* Au2HgSSe3Sn [Cm]: r²SCAN (remark: doubtful: this method may have relaxed the cell to another structure than the given one) calculated VBM–CBM gap 0.50 eV
* Bi2CsLi5 [P3m1]: GGA-PBEsol lowest Γ-point phonon frequency excluding acoustic modes (imaginary reported as negative) 23.71 cm-1
* CsK2Nb3O9 [P3m1]: LAK hole eff. mass (directional harmonic avg.) 1.825 m_e
* LaRb2S4Sc [P2/m]: GGA-PBEsol total (electronic + ionic) dielectric constant 16.3
* Ge3Si2Sn [Cm], +2% biaxial strain in the (001) plane, other dimensions held: PET-OMAD-S (machine-learned potential) (remark: without LO-TO splitting) ω_max(Γ) 422 cm-1
* BiGaO3 [Pcca]: GGA-PBEsol lowest Γ-point phonon frequency excluding acoustic modes (imaginary reported as negative) 17.06 cm-1, mean high-frequency relative permittivity 5.325, mean long-wavelength refractive index 2.308
* ZrTiIr [Imma]: PET-OMAD-S (machine-learned potential) polycrystalline shear modulus in the Voigt-Reuss-Hill approximation 53.75 GPa, isotropic Young's modulus in the Voigt–Reuss–Hill (VRH) scheme 144.8 GPa, polycrystalline Poisson's ratio ν (Hill average) 0.347, longitudinal wave velocity of the polycrystalline aggregate 4.626 km/s, isotropic aggregate V_S 2.238 km/s, elastic Debye temperature θ_D 290.7 K
* solid hydrogen peroxide (HO) [P4_12_12], +2.4% biaxial strain in the (110) plane: r2SCAN+D3(BJ) (remark: doubtful: two programs disagree under rVV10) mean atomic volume 7.7 A^3/atom; vs measured: unstrained HO (P41212): volume = 8.24 Å³/atom (diffraction)
* Al3NbRh2 [P4/mmm], -1% biaxial strain in the (001) plane: r²SCAN (remark: without LO-TO splitting) ω_max(Γ) 403 cm-1
* Al2AsGaP2 [I-4m2], +1.5% biaxial strain in the (001) plane: GFN1-xTB (tight binding) mean atomic volume 22.1 A^3/atom
* Zr3Pt2RhZn3 [P-62m]: r2SCAN+SOC heat of formation -0.82 eV/atom
* cubic NZr, +1.2% uniaxial strain along [001]: r²SCAN density 7.191 g/cm^3, average distance from each atom to its closest neighbor 2.288 angstrom, shortest Zr–neighbor distance in the first coordination shell 2.288 angstrom, longest Zr–X distance (X = first-shell neighbor) 2.321 angstrom, mean transverse normal strain -0.211 %; vs measured: unstrained NZr (cubic, Fm-3m): density = 7.32 g/cm³ (293 K)
* Ta4GaSi [I422], on the lattice of Zr4GaSi: MS2 electronic density of states near the Fermi level (within about 0.2 eV) 0.652 states/eV per atom
* AgAuS [P2_1/m], +2% biaxial strain in the (100) plane, other dimensions held: HSE06+D3(BJ) calculated VBM–CBM gap 0.77 eV
* GaAl2PAs2 [I-4m2], +3.6% biaxial strain in the (001) plane: DD-RSH-CAM calculated direct gap E_g,dir 1.673 eV
* N3TiVW [P-6]: MACE-MPA-0 (machine-learned potential) lowest Γ-point phonon frequency excluding acoustic modes (imaginary reported as negative) 178.1 cm-1
* CeIr [P6_3/mmc]: r²SCAN heat of formation -0.87 eV/atom
* Ir2Nb3Zr3 [R32], on the lattice of Ti3Nb3Ir2: r²SCAN intrinsic resistivity at 300 K 26.7 micro-ohm cm
* Se8Sn3Ti [P2/m], +1.2% uniaxial strain along [100]: HSE06+D3(BJ) mean atomic volume 23.8 A^3/atom
* IrTa2 [I4/mcm]: PET-OMat-S (machine-learned potential) polycrystalline shear modulus in the Voigt-Reuss-Hill approximation 70.35 GPa, isotropic Young's modulus in the Voigt–Reuss–Hill (VRH) scheme 191.8 GPa, C11 329.9 GPa, C12 228.6 GPa, C13 137.7 GPa, C33 440.1 GPa
* Ba2HgO2Br2 [C2/m], -1.2% uniaxial strain along [001]: r²SCAN E(ε) − E(0) 0.518 meV per atom, uniaxial stress (tension positive) -0.522 GPa
* Pb2PtRhTi2 [P-6m2], on the lattice of Ti2RhPtAl2: OFR2 electronic density of states near the Fermi level (within about 0.2 eV) 0.602 states/eV per atom
* Ba3CaSe4 [Cmmm]: PET-OMAD-S (machine-learned potential) heat of formation -1.99 eV/atom
* C5Nb2Si3 [P3m1]: HSE (remark: without LO-TO splitting) ω_max(Γ) 823 cm-1